## Hf3S4Te2 in P3m1, #156, Zr dopant on a Hf site (Zr_Hf) (site 2 of 3), 1 in 12
r2SCAN+D3(BJ) results
lattice constant a: 3.734 Å
lattice constant c: 18.65 Å
mean distance from the doped site to its 6 nearest neighbours: 2.587 Å
change in volume per atom: 0.081 %

## Ga3Al2SbN3As3 in P31m, #157, (10-10) surface plane, 10.3 Å film
HSEsol results
calculated smallest direct gap: 1.152 eV

## MgHf4Zn in P4/mmm, (101) surface, 12.2 Å film
HSE06 results
remark: doubtful: it includes the strain energy of another functional's geometry
surface energy: 1.89 J/m²

## ZrTi3N4 in I4/mmm, (100) surface, 10.8 Å film
SevenNet-0 (machine-learned potential) results
surface energy: 1.38 J/m²

## 1T-silicon ditelluride in P-3m1, #164
r2SCAN+rVV10 results
lattice constant a: 3.787 Å
lattice constant c: 6.778 Å

## NbPd2Al3 in P4/mmm, #123, Mn dopant on a Nb site (Mn_Nb), 1 in 4
MS-B86bl results
density of states within about 0.4 eV of the Fermi level: 0.378 states/eV per atom
spin polarisation near the Fermi level: -2.16 %
net spin moment of the cell: 3.117 μB
largest spin moment on one atom: 3.404 μB

## Sc2AsSe in P63/mmc
mBEEF results
remark: doubtful: it includes the strain energy of another functional's geometry
energy of formation: -1.65 eV per atom

## ytterbium vanadate (YbVO4) in I4_1/amd, #141, (100) surface plane, 3.5 Å film
PBEsol results
mean distance to the nearest neighbour: 1.797 Å
distance between the film's outermost nuclei: 2.504 Å
shortest distance between two atoms: 1.696 Å

## YCuSb2 in P4/nmm, #129
r2SCAN results
lattice constant a: 4.268 Å
lattice constant c: 10.05 Å
density: 7.184 g/cm³
mean distance to the nearest neighbour: 2.874 Å
shortest distance between two atoms: 2.653 Å
expt.: a = 4.258, c = 9.893 Å (polycrystal, X-ray powder diffraction refinement)

## ZrTi2SnSe8 in C2/m, neutral Sn-on-Ti antisite, 36-atom cell, from the pure elements
r2SCAN+D3(BJ) results
defect formation energy: 2.73 eV

## BaSrMgSi2O7 in P2_1, #4
SevenNet-0 (machine-learned potential) results
energy of mixing from Ba2MgSi2O7 and Sr2MgSi2O7 in the P-421m structure: 1.638 meV/atom

## Sn2PtS5Se, two-dimensional crystal
r2SCAN results
remark: doubtful
ionization potential: 6.51 eV

## Cd8Hg2TeS3Se6 in Pm, #6
PET-OMAD-S+D3(BJ) (machine-learned potential) results
energy of formation: -0.43 eV per atom

## ScCu5 in P6/mmm, #191, Pd dopant on a Cu site (Pd_Cu) (6-fold site), 10% Pd
vdW-DF3-opt1 results
density of states within about 0.4 eV of the Fermi level: 0.538 states/eV per atom

## NbPo2H in R3m, #160, two-dimensional crystal, 3 layers
r2SCAN+rVV10+SOC results
remark: doubtful
ionization potential: 4.27 eV

## Y10Ga3As3 in P-62m, #189, neutral Y vacancy defect (Vac_Y) (3-fold site), 32-atom cell, from the pure elements
HSE06 results
remark: doubtful: it includes the strain energy of another functional's geometry
defect formation energy: 2.58 eV